First-principles data

According to HSE06, In2BNP2 (space group Cm) (-2.25% [001] uniaxial strain) has a calculated minimum vertical band gap of 0.751 eV, an energy relative to the unstrained structure of 3.458 meV per atom and an axial stress under uniaxial loading (tensile positive) of -2.840 GPa. According to HSE06, TlKSeS (space group Ima2) (+2.25% [010] uniaxial strain) has a calculated minimum vertical band gap of 2.121 eV. According to HSEsol+SOC, PbIn2F4 (space group I4/mmm) has a calculated minimum vertical band gap of 2.768 eV. According to M11-L, B3 magnesium selenide (+1.5% (111) biaxial strain) has a calculated minimum vertical band gap of 3.268 eV. Experimentally, unstrained MgSe (zinc blende, F-43m) has a band gap of 4.05 eV (300 K). According to HSE06, CsBrF2 (space group Pnnm) has a calculated minimum vertical band gap of 5.252 eV. At the DD-r²SCANH level, silicon(IV) oxide (space group P2_1/c) (-0.75% (100) biaxial strain) shows a calculated minimum vertical band gap of 10.58 eV. As measured, unstrained SiO2 (P42/mnm) has an optical gap of 8.75 eV (single crystal, 290 K, optical absorption threshold). At the GW (G0W0 from r²SCAN) level, Al2CaSrSi2O8F2 (space group C2) (-0.75% (010) biaxial strain) shows a calculated minimum vertical band gap of 8.267 eV. At the HSE06 level, CdK2SiS3Te (space group Cm) (using the Ag2CdSiS3Te cell parameters) shows a calculated minimum vertical band gap of 2.434 eV. At the WC level, Ga4AlP4As (space group Imm2) (+1.6% biaxial strain in the (010) plane, other dimensions held) shows a calculated minimum vertical band gap of 1.286 eV. At the HSE06 level, LiHfIrGe (space group F-43m) (+3% shear strain between [001] and [110]) shows a calculated minimum vertical band gap of 2.120 eV. At the r2SCAN level, MgSe2 (space group R-3m) (+3.6% (0001) biaxial strain) shows a calculated minimum vertical band gap of 0.697 eV. At the HSE06 level, Zn3MgTe4 (space group P-4m2) shows a calculated minimum vertical band gap of 2.321 eV. In the lab, Zn3MgTe4 (alloy, F-43m) shows a band gap of 2.4 eV (UV-vis-NIR transmittance). At the HSE06+D3(BJ) level, 1T-zirconium(IV) selenide (space group P-3m1) shows a calculated minimum vertical band gap of 1.803 eV. As measured, it has a smallest direct gap of 1.61 eV. At the TASK level, AtI3 (space group Cmc21) shows a calculated minimum vertical band gap of 1.024 eV. At the r2SCAN level, W2InScO8 (space group P-3m1) shows a calculated minimum vertical band gap of 3.527 eV. According to ωB97X, CaAl2Te4 (space group P4/nbm) has a calculated minimum vertical band gap of 6.219 eV. At the evGW0@r²SCAN level, Al2Ga3BP6 (space group P3m1) shows a calculated minimum vertical band gap of 1.692 eV. At the PBEsol+D3(BJ) level, Bi2BaO4 (space group C2/m) (+1.2% (100) biaxial strain) shows a calculated minimum vertical band gap of 2.583 eV. According to r2SCAN, Zn3CdSe4 (space group P-43m) has a calculated minimum vertical band gap of 1.573 eV. In experiments on Zn3CdSe4 (alloy, F-43m), the band gap is 2.46 eV (film, 15 K, photoluminescence). At the r²SCAN+rVV10 level, Cu2BeCl4 (space group I-42m) (under an applied pressure of 16 GPa) shows a calculated minimum vertical band gap of 3.345 eV. At the GW (G0W0 from r²SCAN) level, SnCdAg2Br6 (space group R3) (using the Na2CdSnBr6 cell parameters) shows a calculated minimum vertical band gap of 3.776 eV. According to MS2, GeSi7 (space group R3m) has a calculated minimum vertical band gap of 1.929 eV. At the r²SCAN+rVV10 level, MgB2GeO6 (space group R-3) (+4.5% (11-20) biaxial strain) shows a calculated minimum vertical band gap of 4.849 eV. At the HSE06 level, PtTiSi (space group F-43m) (+1% (001) biaxial strain) shows a calculated minimum vertical band gap of 2.571 eV. At the r²SCAN0+SOC level, SnHfSSe3 (space group Cm) shows a calculated minimum vertical band gap of 2.601 eV. According to DD-r²SCANH, Zn2AgCuRb2Se4 (space group C2/m) (-2.4% [100] uniaxial strain) has a calculated minimum vertical band gap of 3.417 eV. According to PBEsol, ScInCu2O4 (space group C2/m) has a calculated minimum vertical band gap of 1.246 eV. According to HSE06, ilmenite-type lithium metaniobate (-1% (11-20) biaxial strain) has a calculated minimum vertical band gap of 5.560 eV, an energy relative to the unstrained structure of 1.142 meV per atom and a direction-averaged in-plane stress σip (positive for tension) of -1.647 GPa. Experimentally, unstrained LiNbO3 (R3c) has a smallest direct gap of 3.8 eV (single crystal, optical absorption). According to optB88-vdW, AgCaSeCl (space group R-3m) (remark: doubtful: it relaxed to a cell whose proportions differ from the given one's by over 8%) has a calculated minimum vertical band gap of 1.752 eV. According to HSE06, rhombohedral barium bismuth oxide (uniaxial strain ∥ [0001]: +1.6%, transverse dimensions constant) has a calculated minimum vertical band gap of 2.068 eV, an energy relative to the unstrained structure of 2.269 meV per atom and an axial stress under uniaxial loading (tensile positive) of 2.708 GPa. At the LDA level, Cd3Zn2S5 (space group I-4m2) shows a calculated minimum vertical band gap of 1.453 eV. At the DD-RSH-CAM level, BCl (space group P4_2/nmc) (under an applied pressure of 0.5 GPa) shows a calculated minimum vertical band gap of 6.082 eV.